RPBE predicts that an isolated sheet of STeW has a calculated energy gap of 0.2 eV.

GW (G0W0 from PBE) gives ordered Sn0.75Si0.25O2 (P2/m) a calculated energy gap of 3.2 eV.

HSE06@PBE predicts that stishovite (SiO2) (P42/mnm) has a calculated energy gap of 7.7 eV. Experimentally, it has an optical gap of 8.75 eV (single crystal, 290 K, optical absorption threshold).

PBEsol gives an isolated sheet of HfS4V (on the lattice of HfVSe4) a calculated energy gap of 0.0 eV.

B3LYP predicts that columbite O2Ti has a calculated energy gap of 4.3 eV. In the lab, O2Ti (Pbcn) shows an optical gap of 3.18 eV (nanostructure, roughly, taken as an indirect gap, at an unstated temperature, by EELS and diffuse reflectance, on a nanocrystalline powder).

HSE06 predicts that GeO4Ti (Pnc2) has a calculated energy gap of 4.1 eV.

optB88-vdW gives Hf2ZrSe5Te (Cm) (remark: doubtful: so small a gap may close between the k-points) a calculated energy gap of 0.1 eV.

LDA predicts that ordered In0.5Al0.5N (P3m1) has a calculated energy gap of 1.1 eV. Measurements on In0.5Al0.5N (alloy, wurtzite, P63mc) find an optical gap of 2.56 eV (film, sputtered on sapphire, degenerate n-type 10^20-10^21 cm-3, Burstein-Moss shifted).

HSE06@PBE gives Cd3GeIn2O8 (Cm) a calculated energy gap of 1.7 eV.

LDA predicts that an isolated sheet of GeSeSnTe has a calculated energy gap of 0.6 eV.

LDA predicts that ordered Ge0.25Si0.75O2 (P2/m) (+2% biaxial strain in the (001) plane) has a calculated energy gap of 2.9 eV.

TPSS predicts that NbO5Sb (Cc) (-1.6% biaxial strain in the (001) plane) has a calculated energy gap of 2.4 eV.